orthorhombic Au3Pt2Ba (space group Cmmm, no. 65); WC; mean atomic volume 20.7 Å³ per atom
tetragonal ZnCd5O6 (space group P-4m2, no. 115); SevenNet-l3i5 (machine-learned potential); mean atomic volume 19.9 Å³ per atom
Sn2PtS4Se2 (space group C2/m), +0.5% biaxial strain in the (100) plane; rev-vdW-DF2; mean atomic volume 23.1 Å³ per atom
cubic Nb (space group Im-3m, no. 229); vdW-DF2; mean atomic volume 19.2 Å³ per atom [observed: volume 18.56 Å³/atom (diffraction)]
tetragonal MgO (space group P4_2/mnm, no. 136), -1.5% uniaxial strain parallel to [110]; SCAN+rVV10; mean atomic volume 12.1 Å³ per atom [observed: unstrained MgO (Fm-3m): volume 9.33 Å³/atom (298 K, diffraction)]
tetragonal K2CsOI (space group P4/mmm, no. 123); r2SCAN+D4; mean atomic volume 33.5 Å³ per atom
In3Ga2Al2Sb7 (space group I-4m2); r2SCAN; mean atomic volume 31.7 Å³ per atom
O1-NiO2 (space group P-3m1, no. 164); vdW-DF3-opt1 (remark: doubtful: it relaxed to a cell whose proportions differ from the given one's by over 8%); mean atomic volume 9.6 Å³ per atom
rock-salt TiC, -1% uniaxial strain parallel to [111]; LDA; mean atomic volume 9.6 Å³ per atom [observed: unstrained TiC (Fm-3m): volume 10.13 Å³/atom (diffraction)]
scheelite-type MoCaO4 (space group I4_1/a, no. 88); r2SCAN; mean atomic volume 13.0 Å³ per atom [observed: volume 12.98 Å³/atom (diffraction)]
beta-PbO2, +0.75% uniaxial strain parallel to [100]; HSE06; mean atomic volume 13.9 Å³ per atom [observed: unstrained PbO2 (P42/mnm): volume 13.87 Å³/atom (diffraction)]
rhombohedral Sc2Te3 (space group R-3c, no. 167); r2SCAN; mean atomic volume 30.6 Å³ per atom [observed: Sc2Te3 (Fddd): volume 29.41 Å³/atom (298 K, diffraction)]
Ti3Mo4 (space group R3m); PBEsol; mean atomic volume 15.4 Å³ per atom
rhombohedral SrRaBr4 (space group R-3m, no. 166); PBEsol; mean atomic volume 35.8 Å³ per atom
C15 V2Ta; SOGGA; mean atomic volume 14.6 Å³ per atom [observed: volume 15.29 Å³/atom (diffraction)]
monoclinic Pt5Rh (space group C2/m, no. 12); BLYP; mean atomic volume 16.4 Å³ per atom
trigonal ZnHg2Se3 (space group P3m1, no. 156), at a pressure of 2 GPa; Stillinger-Weber (force field); mean atomic volume 25.3 Å³ per atom
ZnInAsTe (space group R3m); r2SCAN; mean atomic volume 28.6 Å³ per atom
hexagonal InN (space group P-6m2, no. 187); r2SCAN; mean atomic volume 13.1 Å³ per atom [observed: InN (P63mc): volume 15.39 Å³/atom (diffraction)]
monoclinic Zr4Si7Ge (space group Cm, no. 8); r2SCAN+SOC; mean atomic volume 16.9 Å³ per atom
tetragonal LiSrN (space group I4mm, no. 107); WC; mean atomic volume 15.7 Å³ per atom
orthorhombic In2TeS (space group Pmn2_1, no. 31); PBEsol; mean atomic volume 27.4 Å³ per atom
orthorhombic AlInN2 (space group Pmn2_1, no. 31); LDA; mean atomic volume 12.5 Å³ per atom
rhombohedral HfZnN2 (space group R-3m, no. 166); LDA; mean atomic volume 10.7 Å³ per atom